Computed values

BaO4Ru (#141) | r2SCAN | atomic volume: 17.1 Å³ per atom
ZrW2O7 (P21/c) | r²SCAN+rVV10 | atomic volume: 11.5 Å³ per atom
ScSn (#63), NSP calculation | r2SCAN | atomic volume: 23.7 Å³ per atom
Fe3CoB3 (Pnma) | r2SCAN | atomic volume: 8.6 Å³ per atom
AlS6V3 (#2) | r2SCAN | atomic volume: 17.7 Å³ per atom
B2O3 (#9) | r2SCAN | atomic volume: 7.1 Å³ per atom; vs experiment: B2O3 (P3121): volume 9.05 Å³/atom (diffraction)
BeCd2O3 (#4) | r2SCAN | atomic volume: 11.2 Å³ per atom
F6SrTe (#82) | r2SCAN | atomic volume: 20.6 Å³ per atom